First-principles data

[r²SCAN] η-Fe₅Si₃, Ru dopant on a Fe site (Ru_Fe) (8-fold site), substituted fraction x = 1/20: substitution energy = 0.07 eV
[r²SCAN] TiVWMn in F-43m, (110) surface, 8.5 Å film: density of states within about 0.2 eV of the Fermi level = 1.208 states/eV per atom
[BEEF-vdW] hexagonal BaTiO3 in P63/mmc, Hf substituting for Ti (site 1 of 2), 1 in 6: computed widest gap near the Fermi level = 1.944 eV, computed gap between filled and empty levels = 1.944 eV; vs measured: undoped BaTiO3 (perovskite, P4mm): band gap 3.3 eV (approximate)
[MACE-MPA-0 (machine-learned potential)] Ni₆Ga₂N in Fm-3m, cubic: bulk modulus = 166 GPa
[LDA] CeRh₂Si₂ in I4/mmm, tetragonal, Ir dopant on a Rh site (Ir_Rh), substituted fraction x = 1/10 (remark: doubtful: it includes the strain energy of another functional's geometry): substitution energy = 0.06 eV
[r²SCAN-L] SrSi₆ in Cmcm, orthorhombic: density of states within about 0.4 eV of the Fermi level = 0.288 states/eV per atom
[PET-OMat-S (machine-learned potential)] Ag₄In₅ in C2/m, monoclinic: bulk modulus = 47 GPa
[PET-OMat-S (machine-learned potential)] (110) TiNb₂Mo₃ surface in P4/mmm, tetragonal, 9.0 Å slab: surface energy = 2.31 J/m2
[r²SCAN+D3(BJ)] HfZrN₂O in I4mm, tetragonal, neutral Zr monovacancy (V_Zr), 25 atoms per supercell: net spin moment of the cell = 4 μB, largest spin moment on one atom = 0.608 μB
[PBEsol] ScInN₂ in R3m, rhombohedral, C dopant on a N site (C_N) (site 2 of 8), substituted fraction x = 1/24: computed widest gap near the Fermi level = 0.563 eV, computed gap between filled and empty levels = 0.000 eV
[r²SCAN] In2GaPAs2 in P1, neutral Ga vacancy, 36-atom cell: mean outward shift of the defect site's first shell of neighbours = -0.196 Å, largest shift of a host atom = 0.265 Å
[r²SCAN] La₂Pd₄ZnAl₃ in C222, orthorhombic, Ge dopant on an Al site (Ge_Al) (4-fold site), substituted fraction x = 1/9: lattice constant a = 6.136 Å, lattice constant b = 6.457 Å, lattice constant c = 9.908 Å, mean distance from the doped site to its 4 nearest neighbours = 2.574 Å, change in volume per atom = -0.188 %
[rVV10] Y₂I₃ in C2/m, monoclinic, neutral Y monovacancy (V_Y) (9-fold site), 30 atoms per supercell: net spin moment of the cell = 3 μB, largest spin moment on one atom = 0.492 μB
[PBEsol+D3(BJ)] (010) LaSbP₂ surface in Cm, monoclinic, 7.9 Å slab (remark: doubtful: the gap is so narrow that the bands may be crossed or inverted): computed smallest direct gap = 0.104 eV
[HSE06] (100) TaWN surface in P4/nmm, tetragonal, 9.2 Å slab: density of states within about 0.2 eV of the Fermi level = 0.398 states/eV per atom
[rev-vdW-DF2] (100) TaPd₂ surface in Immm, orthorhombic, 5.7 Å slab: density of states within about 0.2 eV of the Fermi level = 1.163 states/eV per atom
[MS1] AlNbO4 in C2/c, neutral Nb vacancy, 24-atom cell: net spin moment of the cell = 5 μB, largest spin moment on one atom = 0.819 μB
[r²SCAN] LaScCu₄ in P6/mmm, hexagonal, neutral H interstitial (Hᵢ), 24 atoms per supercell: largest shift of a host atom = 0.164 Å
[PBEsol] gallium(III) phosphide (GaP) in P4₂/mnm, tetragonal: computed band gap = 1.05 eV; vs measured: GaP (F-43m): band gap 2.26 eV (300 K)
[HISS] ZrIr₂ in I4₁/amd, tetragonal, Ta dopant on a Zr site (Ta_Zr), substituted fraction x = 1/8: density of states within about 0.4 eV of the Fermi level = 0.376 states/eV per atom
[optB88-vdW] Pd3S2 in R32, (10-11) surface, 8.7 Å film (remark: doubtful: it includes the strain energy of another functional's geometry): surface energy = 0.80 J/m2
[HSE06] antiperovskite Ca3SnO in Pm-3m, Br substituting for O, 1 in 8 (remark: doubtful: it includes the strain energy of another functional's geometry): substitution energy = 5.25 eV
[r²SCAN+D3(BJ)] Al₄SeS₃Cl₄ in P3m1, trigonal: shear modulus (Hill average) = 15.39 GPa, Young's modulus (Hill average) = 38.94 GPa, elastic constant C11 = 91.42 GPa, elastic constant C12 = 27.17 GPa, elastic constant C13 = 6.13 GPa, elastic constant C33 = 30.31 GPa
[r²SCAN+rVV10] Nb₄NiAs in P4/mcc, tetragonal: density of states within about 0.4 eV of the Fermi level = 0.805 states/eV per atom
[r²SCAN] In₄Ga₂B₂As₇N in Cm, monoclinic, mid pair: computed gap between filled and empty levels = 0.000 eV
[AM05] CsKMg₂SbAs in Imm2, orthorhombic: hole mass (harmonic mean over directions) = 0.538 m_e
[r²SCAN] 2H delafossite copper(I) aluminate, P dopant on a Cu site (P_Cu), substituted fraction x = 1/8: lattice constant a = 2.830 Å, lattice constant c = 11.41 Å, mean distance from the doped site to its 2 nearest neighbours = 1.932 Å, change in volume per atom = -0.083 %
[PBEsol] MnFe3Co in Cm, (010) surface, 5.9 Å film: surface energy = 2.92 J/m2
[PBEsol] Hf₂Sn in I4/mcm, tetragonal, Ge dopant on a Sn site (Ge_Sn), substituted fraction x = 1/8: substitution energy = -1.00 eV
[PET-OMAD-S (machine-learned potential)] Cu₂Ga₄S₆IBr in P1, triclinic: bulk modulus = 46 GPa
[HSE06] (11-20) MgLaPd₄In₂ surface in R-3m, rhombohedral, 11.3 Å slab: work function = 3.88 eV
[LDA] K2PbHfSe4 in P2/m, Ta substituting for Hf, 1 in 4 (remark: doubtful): computed widest gap near the Fermi level = 0.319 eV